First-principles data

We ran HSE06@PBE on Ca2NCl (P-3m1) and found that its calculated bandgap energy is 3.5 eV.
When ordered Si1.5Sn0.5C (P3m1) (+2.4% equibiaxial strain in (0001), other strain components zero) is calculated with PBE, the calculated bandgap energy is 0.0 eV.
When rock-salt AgCl (sheared by +4.5% between the [001] and [110] axes) is calculated with HSE06@PBE, the calculated bandgap energy is 2.3 eV. Experiment gives unstrained AgCl (rock-salt, Fm-3m) a band gap of 3.2 eV (300 K, indirect).
We ran r2SCANh on Pd3Nb2S8 (Pbam) and found that its calculated bandgap energy is 1.4 eV.
We ran PBE on Fe14CoNi (Cmmm) ((001) plane strained biaxially by -1.5%) and found that its calculated bandgap energy is 0.0 eV.
We ran PBEsol on SbFeSe3 (R3) (uniaxial strain ε = +0.8% along [11-20]) and found that its calculated bandgap energy is 0.0 eV.
When InGa2N3 (P3m1) is calculated with HSE06@PBE, the calculated bandgap energy is 1.4 eV.
When CHfSiO6 (P1) (+1% biaxial strain in the (100) plane) is calculated with HSE06@PBE, the calculated bandgap energy is 6.7 eV.
We ran r2SCAN on HfSiC2 (R3m) (uniaxial strain ε = +0.5% along [1-100]) and found that its calculated bandgap energy is 1.5 eV.
When Ge4SSe3 (Pm) is calculated with rev-vdW-DF2, the calculated bandgap energy is 0.8 eV. In the lab, GeS0.25Se0.75 (alloy, Pnma) shows a band gap of 1.27 eV (nanostructure, diffuse reflectance).
We ran HSE03 on ScBiO3 (R3c) and found that its calculated bandgap energy is 4.1 eV.
We ran PBEsol on TiTaGe2 (Cmmm) and found that its calculated bandgap energy is 0.0 eV.
When ordered W0.5Mo0.5STe (P3m1) ((0001) plane strained biaxially by -0.75%) is calculated with PBE+D3(BJ) (remark: doubtful: the gap is so narrow that the bands may be crossed or inverted), the calculated bandgap energy is 0.1 eV.
When Se (P3121) (-2% biaxial strain in the (0001) plane) is calculated with HSE06, the calculated bandgap energy is 0.9 eV. As measured, unstrained Se (hexagonal, P3121) has a band gap of 1.74 eV (300 K).
We ran rSCAN on K2TaSbO6 (P4/mmm) (uniaxial strain ε = +2% along [110]) and found that its calculated bandgap energy is 1.1 eV.
We ran r2SCAN+rVV10 on W2SeTe3 (P3m1) (at 6 GPa) and found that its calculated bandgap energy is 0.6 eV.